| Formula | Space group | Case | measured | Functional | Remark | Result |
|---|---|---|---|---|---|---|
| Cr3Pd | Pm-3n | - | - | TM | - | average DOS within approximately ±0.2 eV of the Fermi level 1.441 states/eV per atom |
| CeNi | Cmcm | - | a = 3.771, b = 10.529, c = 4.366 Å (298 K, synchrotron X-ray powder diffraction, on the paper's own axes) | r²SCAN | - | a-axis lattice constant 3.531 Å; b-axis lattice constant 10.89 Å; length of lattice vector c 4.173 Å; density 8.231 g/cm³; mean NN distance 2.758 Å; smallest first-neighbour distance of cerium 2.796 Å |
| Co3Ru2Si10 | R-3m | at 5 GPa | - | PBEsol | - | average DOS within approximately ±0.4 eV of the Fermi level 0.381 states/eV per atom |
| C4Cl3CoGeO4 | R3 | at 1.5 GPa | - | rVV10 | without LO-TO splitting | maximum zone-center phonon frequency (no LO-TO splitting) 2091 cm-1 |
| ordered Mg0.5Zn0.5La2Ag | R-3m | - | - | vdW-DF2 | - | average DOS within approximately ±0.2 eV of the Fermi level 1.322 states/eV per atom |
| Rh5Ta3 | Cmmm | under biaxial strain of -1.2% in the (010) plane | - | PBEsol | - | V/N 15 A^3/atom |
| CuLa2Ni | Amm2 | - | - | HSE06 | - | average DOS within approximately ±0.2 eV of the Fermi level 0.732 states/eV per atom; average band velocity magnitude at EF 4.144 10⁵ m/s |
| Cd4HgSe6Zn | P3m1 | - | - | PET-OMAD-S (machine-learned potential) | without LO-TO splitting | maximum zone-center phonon frequency (no LO-TO splitting) 217 cm-1 |
| C6Hf2Zr7 | P1 | - | - | r²SCAN | - | ΔHf -0.9 eV/atom |
| Ag6AsPS6 | R3 | at 1.5 GPa | - | r2SCAN+D3(BJ) | - | electron band mass 0.49 m₀ |
| Cl3F3GeSi | C2/m | at 1 GPa | - | r2SCAN+rVV10+SOC | - | electron band mass 0.78 m₀ |
| Zr2AuNiCu2In2 | P-4m2 | - | - | PBEsol | - | elastic stiffness coefficient c33 173.0 GPa; elastic stiffness coefficient c44 80.94 GPa; ν_VRH 0.341; longitudinal wave velocity of the polycrystalline aggregate 4.585 km/s; transverse sound velocity vt of the polycrystalline aggregate 2.252 km/s; θD from the mean sound velocity 295.6 K |
| Sc4SiTe3 | Pm-3m | - | - | GAM | - | average DOS within approximately ±0.2 eV of the Fermi level 0.481 states/eV per atom; polycrystalline shear modulus in the Voigt-Reuss-Hill approximation 31.74 GPa; Hill-averaged Young's modulus 80.92 GPa; elastic stiffness coefficient c11 141.5 GPa; elastic stiffness coefficient c12 18.98 GPa; elastic stiffness coefficient c44 19.77 GPa |
| Pt2Se10Sn2Ta | P-3m1 | +0.8% [1-100] uniaxial strain | - | r2SCAN+D3(BJ) | - | a-axis lattice constant 3.739 Å; length of lattice vector c 29.27 Å; density 7.526 g/cm³; mean NN distance 2.605 Å; smallest first-neighbour distance of tin 2.683 Å; longest Sn–X distance (X = first-shell neighbor) 2.693 Å |
| Hf3In3IrPd | P-6 | under biaxial strain of +2% in the (11-20) plane | - | BEEF-vdW | - | average DOS within approximately ±0.2 eV of the Fermi level 0.407 states/eV per atom |
| Co4IrNi2 | R3m | under biaxial strain of -3% in the (0001) plane, other dimensions fixed | - | BEEF-vdW | - | average DOS within approximately ±0.2 eV of the Fermi level 1.113 states/eV per atom; spin polarization P close to the Fermi level -47.71 %; highest spin moment of any atom 1.678 Bohr magnetons |